Calculations on AgTe3 in Im-3m (-1.5% strain applied along the [111] axis) with PBE yield a computed electronic band gap of 0.00 eV. When unstrained AgTe3 (phase not stated) is measured, the band gap is 0 eV (a metal, no gap). With WC, we obtain for AgF3Li2 in P-3m1 a computed electronic band gap of 2.03 eV. With r2SCAN, we obtain for LuO8Ta2Y in P2 a computed electronic band gap of 4.54 eV. Calculations on Al3IrNbRu4Ti in Amm2 with r2SCAN yield an electronic density of states near the Fermi level (within about 0.2 eV) of 0.338 states/eV per atom. Calculations on SbTe4V in P-6m2 with LDA (remark: doubtful: it includes the strain energy of another functional's geometry) yield a formation energy per atom of -0.06 eV per atom. Calculations on ordered In0.5Ga0.5AlO3 in R3 with PBEsol yield a lattice parameter along the a axis of 5.021 Å, a unit-cell edge length c of 13.34 Å, a mass density of 5.720 g cm⁻³, a mean nearest-neighbor separation of 1.911 Å, a shortest Al–neighbor distance in the first coordination shell of 1.874 Å and a longest center-to-vertex distance in the Al coordination polyhedron of 1.987 Å. With PBE, we obtain for dimanganese phosphide in P-62m (spin-restricted) a volume of 11.0 Å³ per atom. When Mn2P (P-62m) is measured, the volume is 12.26 Å³/atom (diffraction). Calculations on Al2O8SbTa in Cm with PBE0@PBE yield a computed electronic band gap of 5.44 eV. With r²SCAN+SOC, we obtain for WN in Fm-3m an electronic density of states near the Fermi level (within about 0.2 eV) of 0.664 states/eV per atom and a relative energy E_rel vs. the WC-type polymorph of 460.5 meV atom⁻¹. With LDA, we obtain for copper cobalt tin selenide in Fmm2 an electronic density of states near the Fermi level (within about 0.4 eV) of 0.568 states/eV per atom and a largest local magnetic moment (spin contribution) of 1.608 μ_B. With PET-MAD-S 1.6 (machine-learned potential), we obtain for ordered Ta0.5Nb0.5C in C2/m (R-3m-type ordering) a configurational energy (Cm ordering taken as zero) of 0.530 meV atom⁻¹. Calculations on C5Si4Ta in R3m with PBEsol yield a volume of 11.1 Å³ per atom. With PBE, we obtain for Pt4Pd in R-3m (+0.8% biaxial strain in the (0001) plane) a lattice parameter along the a axis of 2.819 Å, a unit-cell edge length c of 34.07 Å, a mass density of 18.84 g cm⁻³, a mean nearest-neighbor separation of 2.788 Å, a shortest Pd–neighbor distance in the first coordination shell of 2.782 Å and a longest center-to-vertex distance in the Pd coordination polyhedron of 2.819 Å. Calculations on spinel CrFeO4Zn in Imma with PBE+U yield a computed k-mesh bandgap (can be wider than the actual bandgap, values under 0.1 eV given as 0) of 2.23 eV. With GFN1-xTB (tight binding), we obtain for In2PAs in Cm (+0.8% biaxial strain in the (001) plane) a volume of 27.5 Å³ per atom. With r2SCAN, we obtain for AsLi2O12SbSr6 in R-3 ((11-20) in-plane biaxial strain of +1.6%) a ΔE vs. the undeformed cell of 4.160 meV atom⁻¹ and an average in-plane stress (tensile positive) of 2.963 GPa.